Calculated properties

Compound	Space group	System	experiment	Method	Result
BaCl4	P-1	-	-	HSE06	calculated E_g (direct) 4.153 eV
ZrSn2S5Se	P3m1	-	-	HSE06+D3(BJ)	calculated E_g (direct) 1.866 eV
CuInCl4	I-4	-	-	vdW-DF-cx	calculated E_g (direct) 1.173 eV
BaHfP2O8	C2/m	-	-	mBJ	calculated E_g (direct) 6.729 eV
Fr2SnCl4	I4/mmm	-	-	HISS	calculated E_g (direct) 2.350 eV; directional harmonic mean hole mass ⟨1/m_h*⟩⁻¹ 0.230 m₀; G_VRH 7.22 GPa; Young's modulus E in the Hill approximation 19.07 GPa; elastic constant C11 39.13 GPa; elastic constant C12 5.56 GPa
Mg2Cd3S4Se	Imm2	(001)-plane biaxial strain: +0.75%	-	r2SCAN	calculated E_g (direct) 2.150 eV
CuAgZnSiSTe3	P1	(001)-plane biaxial strain: +1.6%	-	HSE06	calculated E_g (direct) 1.076 eV; strain energy 2.551 meV atom⁻¹; mean in-plane stress (negative in compression) 0.966 GPa
GaAl3N4	Amm2	ε_[100] = +1%, uniaxial	Al0.75Ga0.25N (alloy, wurtzite, P63mc): band gap 5.25 eV (film, 300 K, deep-UV photoluminescence)	WC	calculated E_g (direct) 3.230 eV
Ca3Ga2P4	C2/c	-	-	r2SCAN	calculated E_g (direct) 1.413 eV
AlP	P42/mnm	-3% biaxial strain in the (100) plane	unstrained AlP (F-43m): smallest direct gap 3.62 eV (experimental value from Madelung's handbook)	evGW@r2SCAN	calculated E_g (direct) 3.337 eV
In3GaAs4	R3m	-	In3GaAs4 (alloy, F-43m): band gap 0.57 eV (13 K, photoluminescence)	HISS	calculated E_g (direct) 0.588 eV
CsMg4PAs2	P4/mmm	at 3 gigapascals	-	HISS	calculated E_g (direct) 1.965 eV
In2AlGaB2P6	P1	-	-	M06-SX	calculated E_g (direct) 1.506 eV
Sr3GaPO3	P6_3/mmc	-	-	HSE06	calculated E_g (direct) 1.586 eV
BaSnF6	R-3m	+1% uniaxial strain along [11-20]	-	PBEsol+D3	calculated E_g (direct) 4.532 eV
AlBN2	Pmc2_1	-	-	DSH	calculated E_g (direct) 6.767 eV
Pb2Zn3S3Se2	R3m	-	-	HISS+SOC	calculated E_g (direct) 1.975 eV; directional harmonic mean hole mass ⟨1/m_h*⟩⁻¹ 0.525 m₀
KCa2InCl6	R3	with the lattice vectors of KCa2InBr6	-	TASK	calculated E_g (direct) 6.144 eV
Li5NBr2	Immm	-	-	M08-SO	calculated E_g (direct) 5.026 eV
AgAlSe2 (silver aluminium diselenide)	P3m1	ε_[1-100] = +1.5%, uniaxial	unstrained AgAlSe2 (I-42d): band gap 2.7 eV (powder, diffuse reflectance)	GW (G₀W₀@HSE06)	calculated E_g (direct) 2.321 eV
K2CaTiS4	P2/m	-	-	PBEsol	calculated E_g (direct) 0.380 eV
LuNa2GaS4	I-4	-	-	HSE06	calculated E_g (direct) 4.350 eV
Zr2SiGeO8	I-4m2	-	-	HLE17	calculated E_g (direct) 4.989 eV
CsRbOsO4	I-4	-	-	PBEsol	calculated E_g (direct) 1.584 eV
ScGaAl2N4	R3m	(0001)-plane biaxial strain: +2.25%	-	DD-r2SCANH	calculated E_g (direct) 4.167 eV
PbHg4Te5	Imm2	-	-	evGW0@r2SCAN	calculated E_g (direct) 1.056 eV
wurtz-stannite CZSiS	-	ε_[001] = +1.5%, uniaxial	unstrained Cu2ZnSiS4 (wurtz-stannite, Pmn21): smallest direct gap 3.48 eV (single crystal, E parallel to c, extrapolated to 0 K, piezoreflectance)	RS-DDH	calculated E_g (direct) 2.640 eV
NaCa2PO	P4/mmm	-	-	WC	calculated E_g (direct) 0.983 eV
Mg2Cd5Te7	R3m	-	-	HSE06	calculated E_g (direct) 1.831 eV
Hg3Zn3S5Se	P3m1	with the lattice vectors of Cd3Zn3S5Se	-	PBE0	calculated E_g (direct) 2.065 eV
BaSbAuTe3	P2_1/m	-	-	HSE06	calculated E_g (direct) 0.974 eV
SrHN	I4mm	-	-	r2SCAN	calculated E_g (direct) 2.336 eV